With LAK, we obtain for Heusler Co2MnGa (No. 225) a magnetic moment of 1.3 μB per atom. In the lab, it shows a saturation moment per atom of 1.01 μB (L21, spontaneous magnetisation at 4.2 or 5 K).
Calculations on Mg2Cu3S4Te (No. 160) with DFT (r2SCAN) yield a volume of 21 Å³ per atom.
With DFT (LDA), we obtain for In2AlGaSSe3 (Cm) a bulk modulus of 31 GPa.
With vdW-DF3-opt1, we obtain for Y2GaSi2 (No. 71) a density of states within about 0.2 eV of the Fermi level of 0.490 states/eV per atom.
With DFT (PBEsol), we obtain for ordered In0.5Al0.5Sb (No. 156) an elastic Debye temperature of 229.6 K.
With hybrid DFT (HSE06), we obtain for calcium tungstate (No. 88) (remark: doubtful: it includes the strain energy of another functional's geometry) a formation energy of -2.7 eV per atom. Experimentally, it has a formation enthalpy of -1645.2 kJ/mol (single crystal, 298 K).
With TASK, we obtain for IrPS (P213) a calculated band gap of 2.3 eV.
Calculations on Hf4Nb4Ni3Pd (No. 107) with hybrid DFT (HSE06) yield a calculated band gap of 0.0 eV.
Calculations on ordered Rb0.5Li0.5I (No. 63) with PBEsol+D3 yield a formation energy of -1.6 eV per atom.
With rev-vdW-DF2, we obtain for Ga5P4Sb (R3m) (remark: doubtful: it includes the strain energy of another functional's geometry) a formation energy of -0.3 eV per atom.
With optB88-vdW, we obtain for NbIrCuAl (No. 216) a bulk modulus of 195 GPa.
With PET-MAD-S 1.6 (machine-learned potential), we obtain for Sr2CaSnTe2Se2 (No. 10) a formation energy of -1.7 eV per atom.
With PET-MAD-S 1.6 (machine-learned potential), we obtain for TiIr3O8 (No. 148) a shear modulus (Hill average) of 153.1 GPa, a Young's modulus (Hill average) of 386.8 GPa, an elastic constant C11 of 477.9 GPa, an elastic constant C12 of 156.6 GPa, an elastic constant C13 of 174.1 GPa and an elastic constant C33 of 487.5 GPa.
With DFT (PBEsol), we obtain for Sr3Ga3Ge2SbO14 (No. 150) (+1.5% biaxial strain in the (0001) plane) a lowest optical phonon at the zone centre (negative if imaginary) of 39.42 cm⁻¹, a mean electronic relative permittivity of 3.530, a long-wavelength refractive index (mean over directions) of 1.879 and a birefringence (extraordinary less ordinary index) of 0.014.
Calculations on Cd2PbS2Te (No. 119) with DFT (r2SCAN) yield a formation energy of -0.6 eV per atom.
Calculations on Ca3Ta2O8 (No. 166) with mBEEF (remark: doubtful: it includes the strain energy of another functional's geometry) yield a formation energy of -3.2 eV per atom.
With PBEsol+U, we obtain for columbite titanium dioxide a calculated smallest direct gap of 3.175 eV. Measurements on TiO2 (anatase, I41/amd) find a smallest direct gap of 3.98 eV (experiment quoted from earlier work).
Calculations on KZn2BO3Cl2 (No. 155) (-0.75% biaxial strain in the (0001) plane) with MGGAC yield a calculated smallest direct gap of 5.123 eV.
Calculations on MgHg3RhNi (C2/m) (at 8 GPa) with DFT (PBEsol) yield a volume of 18 Å³ per atom.
With DFT (PBEsol), we obtain for GaAl2BN4 (No. 160) (remark: without LO-TO splitting) a highest zone-center phonon of 1097 cm⁻¹.
Calculations on Cs2Pt3Se4 (No. 69) with DFT (PBEsol) yield a highest zone-centre vibration of the computed cell of 237.6 cm⁻¹.
With hybrid DFT (HSE06), we obtain for SrGe2Br3Cl3 (No. 8) (remark: doubtful: it includes the strain energy of another functional's geometry) an energy of mixing from SrGe2Br6 and SrGe2Cl6 in the C2/m structure of 3.473 meV/atom.
With BLYP, we obtain for ZnAl4Si (No. 141) (remark: doubtful: it includes the strain energy of another functional's geometry) a formation energy of 0.0 eV per atom.
Calculations on AuBiS2 (No. 166) (-1.5% biaxial strain in the (0001) plane) with DFT (r2SCAN) yield an energy relative to the unstrained cell of 2.066 meV/atom and a mean in-plane stress, positive in tension of -0.780 GPa.